DFT results

## HfFe2 (Fd-3m), Zr substituting for Hf, 1 in 8
DFT (PBEsol) results
lattice constant a: 6.889 Å
mean distance from the doped site to its 16 nearest neighbours: 2.894 Å
change in volume per atom: 0.184 %

## cubic HfOS (P2₁3, #198)
DFT (PBEsol) results
lattice constant a: 5.653 Å
density: 8.330 g/cm³
mean distance to the nearest neighbour: 2.236 Å
shortest distance between two atoms: 2.067 Å
experiment: a = 5.682 Å (single crystal, X-ray diffraction)

## orthorhombic Sn₃GeO₈ (Immm, #71)
DFT-LDA results
lattice constant a: 6.237 Å
lattice constant b: 6.569 Å
lattice constant c: 6.585 Å

## monoclinic SnSi₂Ge₃ (Cm, #8)
DFT (PBEsol) results
lattice constant a: 7.023 Å
lattice constant b: 12.14 Å
lattice constant c: 4.044 Å

## hexagonal BN (P6̄m2, #187), O substitutional on N (site 1 of 2), 1 out of 18
rev-vdW-DF2 results
lattice constant a: 2.511 Å
lattice constant c: 6.406 Å
mean distance from the doped site to its 3 nearest neighbours: 1.498 Å
change in volume per atom: -1.074 %

## FeCoNi, (001) film, about 12 Å thick (on the ordered crystal's own axes)
DFT (PBE) results
lattice constant a: 2.709 Å
lattice constant b: 4.115 Å
mean distance to the nearest neighbour: 2.442 Å
height between the outermost atoms: 10.18 Å

## monoclinic Sn₂Ge₂SeTe₃ (Pm, #6), In substitutional on Sn (8-fold site), 1 out of 8
r²SCAN+rVV10 results
lattice constant a: 4.639 Å
lattice constant b: 4.184 Å
lattice constant c: 11.84 Å
mean distance from the doped site to its 8 nearest neighbours: 3.285 Å
change in volume per atom: -0.874 %

## CoSbS (P213)
DFT (PBEsol) results
lattice constant a: 5.754 Å
density: 7.416 g/cm³
mean distance to the nearest neighbour: 2.355 Å
shortest distance between two atoms: 2.285 Å
experiment: a = 5.844 Å (ullmannite type, high-pressure modification, 298 K), density = 7.08 g/cm³ (ullmannite type, 298 K, high-pressure modification, X-ray density)